zincblende cadmium(II) sulfide (space group F-43m), without spin polarization / r²SCAN+rVV10 / volume: 25.0 Å³/atom; vs lab value: CdS (F-43m): volume = 24.81 Å³/atom (diffraction)
tetravanadium heptoxide (space group P-1) / r²SCAN+U / density: 4.71 g/cm³
1T-LiTiS2 (space group P-3m1) / r2SCAN meta-GGA / net moment: 0.22 μB/atom
LiCdI3 (space group P3m1) / HSE06+D3 / calculated band gap: 2.72 eV
K2NiCoCl6 (space group P-3m1) / r²SCAN+U+rVV10 / energy of formation: -1.53 eV/atom
CsVH3 (space group P4/mmm) / r²SCAN+rVV10 / spin polarisation of a current along its best direction: 41 % / largest altermagnetic splitting: 0.65 eV / mean altermagnetic splitting: 0.215 eV / lead of the best altermagnetic order over the best other: 0.1 meV per magnetic atom
YRu3B2 (space group P6/mmm) / r2SCAN meta-GGA / density: 8.76 g/cm³ / energy above competing phases: 9 meV/atom / cohesive energy: 6.40 eV/atom / states at Fermi level: 0.60 per eV per atom
BaTm2O4 (space group Cmcm) / GGA-PBE (remark: 4f moments left out) / net moment: 0.00 μB/atom
NaNiPd2O4 (space group P42/mmc) / r2SCAN meta-GGA / largest atomic moment: 0.41 μB / magnetisation: 0.07 T / size of the spin polarisation at Fermi level: 3 % / lead of parallel spins over the best other order: 49.5 meV per magnetic atom
Cs2MnFeCl6 (space group C2/m) / r²SCAN+U / density: 3.58 g/cm³ / energy above competing phases: 8 meV/atom
YFe5 (space group P6/mmm) / GGA-PBE / density: 7.17 g/cm³ / energy above competing phases: -3 meV/atom / cohesive energy: 4.84 eV/atom / states at Fermi level: 0.91 per eV per atom
silver indium telluride (space group R-3m) / r2SCAN meta-GGA / energy of formation: -0.26 eV/atom; vs lab value: AgInTe2 (I-42d): formation enthalpy = -115 kJ/mol, or -0.298 eV per atom (at 298 K, by electromotive force measurements)
KPdCrF6 (space group F-43m) / r²SCAN+U+rVV10 / energy of formation: -2.50 eV/atom
LuMoO4(OH) (space group P-1) / r2SCAN meta-GGA / net moment: 0.00 μB/atom
barium metasilicate (space group P212121) / r2SCAN meta-GGA / density: 4.41 g/cm³ / cohesive energy: 6.27 eV/atom; vs lab value: density = 4.4 g/cm³
RbAg3O2 (space group Cmme) / r2SCAN meta-GGA / volume: 23.6 Å³/atom